DFT results

CaGaSnH [P3m1]; LAK; calculated VBM–CBM gap: 0.50 eV
In2AlAs3 [P3m1], on the lattice of In2AlSb3; PBE0 (remark: doubtful: the run may have ended in a false, metastable or unconverged electronic or spin state); calculated VBM–CBM gap: 0.55 eV
ε-TaN [No. 189], external pressure of 6 GPa; DFT (PBEsol); calculated VBM–CBM gap: 0.00 eV; vs experiment: TaN (ε, hexagonal, P-62m) at ambient pressure: band gap = 0 eV (a metal, no gap)
GaBP$_2$ [No. 115]; DFT-LDA; calculated VBM–CBM gap: 0.27 eV
Al2SbP [P-4m2]; GW (G0W0 from PBE); calculated VBM–CBM gap: 1.14 eV
AgHF$_2$ [No. 166], in the unit cell of NaHF$_2$; HSE06@PBE; calculated VBM–CBM gap: 3.27 eV
TiSiC2 [P-4m2]; LDA (VWN); calculated VBM–CBM gap: 0.30 eV
cubic ZnS, ε = +3% along [001], all other strain components zero; HSE06@PBE; calculated VBM–CBM gap: 3.21 eV; vs experiment: unstrained ZnS (zincblende, F-43m): band gap = 3.68 eV (300 K)
hexagonal diamond Si [No. 194], ε$_{biax}$ = -1.5% in the (10-10) plane; r2SCAN meta-GGA; calculated VBM–CBM gap: 0.33 eV; vs experiment: unstrained Si (4-layer polytype, P63/mmc): band gap = 1.2 eV (optical transmission)
Sn [No. 194]; WC; calculated VBM–CBM gap: 0.00 eV; vs experiment: Sn (α, Fd-3m): band gap = 0.0 eV (300 K)
zinc-blende GaAs [F-43m], -1.5% uniaxial strain along [110], other dimensions held; PBE0@PBE; calculated VBM–CBM gap: 1.97 eV; vs experiment: unstrained GaAs (F-43m): band gap = 1.4 eV (300 K)
antifluorite Be$_2$C, ε$_{biax}$ = +0.8% in the (001) plane; HSE06@PBE; calculated VBM–CBM gap: 1.78 eV
BN [No. 216], ε$_{biax}$ = -2% in the (111) plane; GW (G0W0 from PBEsol); calculated VBM–CBM gap: 6.03 eV; vs experiment: unstrained BN (cubic, F-43m): band gap = 6.36 eV (indirect)
InP, ε = +2.4% along [111], all other strain components zero; GW (G0W0 from PBE); calculated VBM–CBM gap: 0.94 eV; vs experiment: unstrained InP (cubic (-43m), F-43m): band gap = 1.35 eV
In2GaP2As [I-4m2]; HSE06@PBE; calculated VBM–CBM gap: 1.13 eV
CdTe, external pressure of 2 GPa; PBE0; calculated VBM–CBM gap: 2.26 eV; vs experiment: CdTe (sphalerite, F-43m) at ambient pressure: band gap = 1.5 eV (at Γ)